* RuNiSi2 (P4/mmm): DFT (LDA) average DOS within approximately ±0.2 eV of the Fermi level 0.346 states/eV per atom, ⟨vF⟩ 4.764 10⁵ m/s
* B2 AuZn (Pm-3m), uniaxial [111] strain of +0.5%: DFT-PBE average DOS within approximately ±0.2 eV of the Fermi level 0.237 states/eV per atom, ⟨vF⟩ 15.39 10⁵ m/s, unscreened plasma energy averaged over polarisation directions 9.448 eV, ħω_p,ab 9.410 eV, c-axis Drude plasma frequency 9.525 eV, directionally averaged resistivity–mean free path product 8.379 10⁻¹⁶ Ω m²
* Ta2Si (ditantalum silicide) (I4/mcm): DFT-PBEsol average DOS within approximately ±0.2 eV of the Fermi level 0.548 states/eV per atom, unscreened plasma energy averaged over polarisation directions 3.404 eV, ħω_p,ab 3.129 eV, c-axis Drude plasma frequency 3.897 eV, directionally averaged resistivity–mean free path product 17.91 10⁻¹⁶ Ω m², bulk resistivity × MFP, basal plane 19.31 10⁻¹⁶ Ω m²
* gamma-titanium aluminide: DFT (LDA) average DOS within approximately ±0.2 eV of the Fermi level 0.909 states/eV per atom, ⟨vF⟩ 3.696 10⁵ m/s, unscreened plasma energy averaged over polarisation directions 4.922 eV, ħω_p,ab 5.103 eV, c-axis Drude plasma frequency 4.538 eV, directionally averaged resistivity–mean free path product 8.571 10⁻¹⁶ Ω m²
* hexagonal close-packed rhenium, pressurized to 5 GPa: DFT-PBEsol average DOS within approximately ±0.2 eV of the Fermi level 0.777 states/eV per atom, unscreened plasma energy averaged over polarisation directions 7.852 eV, ħω_p,ab 7.229 eV, c-axis Drude plasma frequency 8.970 eV, directionally averaged resistivity–mean free path product 5.747 10⁻¹⁶ Ω m², bulk resistivity × MFP, basal plane 6.742 10⁻¹⁶ Ω m²
* Ga2CS (P63/mmc), at the lattice parameters of Ti2CS: LDA (VWN) average DOS within approximately ±0.2 eV of the Fermi level 0.229 states/eV per atom
* TiPd2 (I4/mmm): DFT-r2SCAN average DOS within approximately ±0.2 eV of the Fermi level 0.639 states/eV per atom, ⟨vF⟩ 3.416 10⁵ m/s, unscreened plasma energy averaged over polarisation directions 4.487 eV, ħω_p,ab 5.006 eV, c-axis Drude plasma frequency 3.208 eV, directionally averaged resistivity–mean free path product 11.45 10⁻¹⁶ Ω m²
* HfMoTi2N4 (I-4m2): DFT-PBEsol average DOS within approximately ±0.2 eV of the Fermi level 0.550 states/eV per atom
* Rb (rubidium) (Im-3m): DFT-r2SCAN average DOS within approximately ±0.2 eV of the Fermi level 0.826 states/eV per atom, ⟨vF⟩ 8.178 10⁵ m/s, unscreened plasma energy averaged over polarisation directions 3.826 eV, directionally averaged resistivity–mean free path product 26.38 10⁻¹⁶ Ω m²; vs experiment: plasma energy 3.65 eV (from optical plasma edge, core polarisation neglected)
* Mo3Ag (Pm-3m): WC average DOS within approximately ±0.2 eV of the Fermi level 0.606 states/eV per atom, ⟨vF⟩ 6.328 10⁵ m/s
* NbSi2 (niobium disilicide) (P6422), at the lattice parameters of CrSi2: DFT-PBEsol average DOS within approximately ±0.2 eV of the Fermi level 0.368 states/eV per atom
* C15 ZrW2, -1% isotropic strain within the (110) plane: DFT-PBE average DOS within approximately ±0.2 eV of the Fermi level 0.456 states/eV per atom
* HfVNbN3 (I4mm): DFT-PBEsol (remark: not the ground state; doubtful) average DOS within approximately ±0.2 eV of the Fermi level 0.548 states/eV per atom
* Mo2CGe (P63/mmc): AM05 average DOS within approximately ±0.2 eV of the Fermi level 0.554 states/eV per atom
* ZrOs (Pm-3m): DFT-PBEsol average DOS within approximately ±0.2 eV of the Fermi level 0.204 states/eV per atom, ⟨vF⟩ 9.410 10⁵ m/s, unscreened plasma energy averaged over polarisation directions 5.204 eV, directionally averaged resistivity–mean free path product 16.72 10⁻¹⁶ Ω m²
* LuNiC2 (Amm2), at the lattice parameters of LaNiC2: optB88-vdW average DOS within approximately ±0.2 eV of the Fermi level 0.286 states/eV per atom, ⟨vF⟩ 4.241 10⁵ m/s
* TiAu (P4/nmm), at the lattice parameters of TiCu: DFT-r2SCAN average DOS within approximately ±0.2 eV of the Fermi level 0.401 states/eV per atom, ⟨vF⟩ 5.288 10⁵ m/s
* CrB-type CaSi (Cmcm): revPBE average DOS within approximately ±0.2 eV of the Fermi level 0.443 states/eV per atom
* AlCu (R-3m), at the lattice parameters of PtCu: DFT-PBEsol average DOS within approximately ±0.2 eV of the Fermi level 0.328 states/eV per atom, ⟨vF⟩ 8.570 10⁵ m/s, unscreened plasma energy averaged over polarisation directions 7.785 eV, ħω_p,ab 8.018 eV, c-axis Drude plasma frequency 7.297 eV, directionally averaged resistivity–mean free path product 8.155 10⁻¹⁶ Ω m²
* rutile-type iridium oxide, pressurized to 3 GPa: DFT-PBEsol average DOS within approximately ±0.2 eV of the Fermi level 0.466 states/eV per atom, unscreened plasma energy averaged over polarisation directions 3.973 eV, ħω_p,ab 4.287 eV, c-axis Drude plasma frequency 3.255 eV, directionally averaged resistivity–mean free path product 11.88 10⁻¹⁶ Ω m², bulk resistivity × MFP, basal plane 10.63 10⁻¹⁶ Ω m²
* W3Ag (Pm-3m): DFT-PBEsol average DOS within approximately ±0.2 eV of the Fermi level 0.538 states/eV per atom, ⟨vF⟩ 6.400 10⁵ m/s, unscreened plasma energy averaged over polarisation directions 6.472 eV, directionally averaged resistivity–mean free path product 8.165 10⁻¹⁶ Ω m²
* MgCNi3 (Pm-3m), -3% isotropic strain within the (001) plane: DFT-PBEsol average DOS within approximately ±0.2 eV of the Fermi level 0.818 states/eV per atom, unscreened plasma energy averaged over polarisation directions 3.483 eV, ħω_p,ab 3.487 eV, c-axis Drude plasma frequency 3.476 eV, directionally averaged resistivity–mean free path product 10.61 10⁻¹⁶ Ω m², bulk resistivity × MFP, basal plane 10.71 10⁻¹⁶ Ω m²; vs experiment: unstrained MgCNi3 (Pm-3m): plasma energy 2.11 eV (polycrystal, 300 K, Drude-Lorentz fit to infrared conductivity)
* PtGe (platinum monogermanide) (P63mc): DFT-PBE (remark: doubtful) average DOS within approximately ±0.2 eV of the Fermi level 0.336 states/eV per atom, ⟨vF⟩ 5.963 10⁵ m/s
* NaTiS2 (R-3m): LAK average DOS within approximately ±0.2 eV of the Fermi level 0.629 states/eV per atom, ⟨vF⟩ 3.132 10⁵ m/s
* CaIrSi3 (I4mm), at the lattice parameters of LaIrSi3: AM05 average DOS within approximately ±0.2 eV of the Fermi level 0.368 states/eV per atom
* Nb (niobium), uniaxial [110] strain of -2%: DFT (LDA) average DOS within approximately ±0.2 eV of the Fermi level 1.528 states/eV per atom, ⟨vF⟩ 5.536 10⁵ m/s
* CsCl-type MgRh: DFT-PBEsol (remark: doubtful) average DOS within approximately ±0.2 eV of the Fermi level 0.631 states/eV per atom, ⟨vF⟩ 5.821 10⁵ m/s
* body-centered cubic sodium: DFT-PBE average DOS within approximately ±0.2 eV of the Fermi level 0.462 states/eV per atom, ⟨vF⟩ 10.69 10⁵ m/s, unscreened plasma energy averaged over polarisation directions 5.986 eV, directionally averaged resistivity–mean free path product 14.16 10⁻¹⁶ Ω m²; vs experiment: plasma energy 5.91 eV (from optical plasma edge, core polarisation neglected)
* MgPdBi (F-43m), at the lattice parameters of MgNiBi: DFT (LDA) average DOS within approximately ±0.2 eV of the Fermi level 0.350 states/eV per atom, ⟨vF⟩ 9.166 10⁵ m/s
* RuNbN (P4/nmm): WC average DOS within approximately ±0.2 eV of the Fermi level 0.727 states/eV per atom
* Cu2Al3 (P-3m1), +2% biaxial strain in (0001), no Poisson relaxation: WC average DOS within approximately ±0.2 eV of the Fermi level 0.281 states/eV per atom
* D022-TiGa3 (I4/mmm), +0.5% biaxial strain in the (001) plane: DFT-r2SCAN average DOS within approximately ±0.2 eV of the Fermi level 0.343 states/eV per atom, ⟨vF⟩ 5.866 10⁵ m/s, total energy per atom referenced to zero strain 0.689 meV/atom, mean in-plane normal stress in the tension-positive convention 1.359 GPa